In the lab, NiWO4 (P2/c) shows a volume of 10.65 Å³/atom (diffraction). vdW-DF gives wolframite-type NiWO4 (alternating spin-up and spin-down (001) planes) a volume of 11.3 Å³ per atom. DFT (PBE) predicts that Zn2SnSiO6 [R3] has a theoretical band gap of 2.16 eV. MACE-MPA-0 (machine-learned potential) gives Fe7Co5Ni2 [P2/m] (-1% [001] uniaxial strain) an energy relative to the unstrained cell of 0.477 meV/atom and a uniaxial stress, positive in tension of -1.330 GPa. DFT (PBE) gives Pb2BiTaO6 [I4/m] a hole mass (harmonic mean over directions) of 0.460 m_e. DFT (PBE) predicts that IrNi7Si4 [P-3m1] has a lattice constant a of 3.931 Å, a lattice constant c of 10.18 Å, a density of 8.721 g/cm³ and a mean distance to the nearest neighbour of 2.348 Å. DFT (r2SCAN) gives SrH2 [Pnma] (cell parameters taken from BaH2) an elastic Debye temperature of 272.4 K. PET-OMat-S (machine-learned potential) predicts that CdSnAs2 [R-3m] has a bulk modulus of 62 GPa. DFT (r2SCAN) predicts that Ga2PAs [Cm] has a volume of 21.4 Å³ per atom. PET-OMat-S (machine-learned potential) predicts that CaMgSeTe [R3m] (remark: without LO-TO splitting) has a highest zone-center phonon of 260 cm⁻¹. GFN1-xTB (tight binding) predicts that NbW3Se8 [Imm2] has a lowest optical phonon at the zone centre (negative if imaginary) of 20.57 cm⁻¹. PBE+D3(BJ) gives W4SSe7 [Pm] (+0.5% isotropic strain within the (001) plane) (remark: doubtful: the k-points may have missed a band edge, or a crossing of bands) a theoretical band gap of 0.84 eV. DFT (PBEsol) gives AuSbSe2 [R3m] a density of states within about 0.2 eV of the Fermi level of 0.565 states/eV per atom and a mean Fermi velocity of 7.075 10⁵ m/s. DFT (PBE) gives Rb4CuPBr3 [P-6m2] a magnetic moment of 0.01 μB per atom. optB88-vdW gives α-Hf (remark: doubtful) a mean Fermi velocity of 3.613 10⁵ m/s. In experiments on Mg2Ni (P6222), the formation enthalpy is -36.3 kJ/mol (calorimetry). LAK gives Mg2Ni [Fm-3m] (remark: doubtful: it includes the strain energy of another functional's geometry) a formation energy of 0.21 eV per atom. In experiments on unstrained ZnS (P63mc), the volume is 19.81 Å³/atom (diffraction). Stillinger-Weber (force field) predicts that 2H-ZnS (+1.2% isotropic strain within the (0001) plane) has a volume of 20.0 Å³ per atom.